{"compound": "HfTiN2", "space_group": "P4/nmm", "system": "2/2 superlattice", "method": "GGA-PBEsol", "enthalpy of formation [eV per atom]": -1.87}
{"compound": "LiH", "space_group": "Fm-3m", "method": "HSE", "calculated electronic band gap [eV]": 4.03}
{"compound": "RuRh", "space_group": "R-3m", "method": "GGA-PBEsol", "resistivity–mean free path product in the basal plane [10⁻¹⁶ Ω m²]": 3.860, "product of resistivity and electron mean free path along the c direction [10⁻¹⁶ Ω m²]": 4.769}
{"compound": "cubic diamond (C)", "system": "biaxially strained by -0.8% in the (001) plane", "method": "GGA-PBEsol", "crystallographic density D_x [g/cm3]": 3.613, "average nearest-neighbor distance [angstrom]": 1.531, "d_min(C–first shell) [angstrom]": 1.531, "distance from carbon to the furthest atom in its first coordination sphere [angstrom]": 1.531, "relative change in the (001) interplanar spacing [%]": 0.212, "measured": "unstrained C (diamond, Fd-3m): density = 3.52 g/cm³ (300 K)"}
{"compound": "LiAg2Al", "space_group": "Fm-3m", "method": "r²SCAN", "mean atomic volume [Å³/atom]": 15.5, "measured": "volume = 15.74 Å³/atom (diffraction)"}
{"compound": "SrCa", "space_group": "P4/mmm", "method": "GGA-PBEsol", "B_0 [GPa]": 15}
{"compound": "rock-salt NaCl", "system": "biaxially strained by +1.5% in the (001) plane, cell otherwise fixed", "method": "r²SCAN", "remark": "without LO-TO splitting", "maximum zone-center phonon frequency (no LO-TO splitting) [cm^-1]": 184, "measured": "NaCl (Fm-3m): highest zone-centre phonon = 164 cm⁻¹ (film, far-infrared transmission)"}
{"compound": "wurtzite BP", "system": "external pressure of 1.5 GPa", "method": "GGA-PBEsol", "lowest zone-center optical phonon frequency (negative if imaginary) [cm^-1]": 209.0, "direction-averaged lattice contribution to the thermal conductivity at room temperature [W/(m K)]": 462.0, "phonon thermal conductivity κ_ph in the plane normal to c at room temperature [W/(m K)]": 495.0, "lattice contribution to the c-axis thermal conductivity at room temperature [W/(m K)]": 395.9, "mean κ_lat of the monoisotopic crystal at room temperature [W/(m K)]": 506.5, "measured": "BP (F-43m) at ambient pressure: thermal conductivity = 540 W/(m K), thermal conductivity = 350 W/(m K) (300 K), thermal conductivity = 490 W/(m K)"}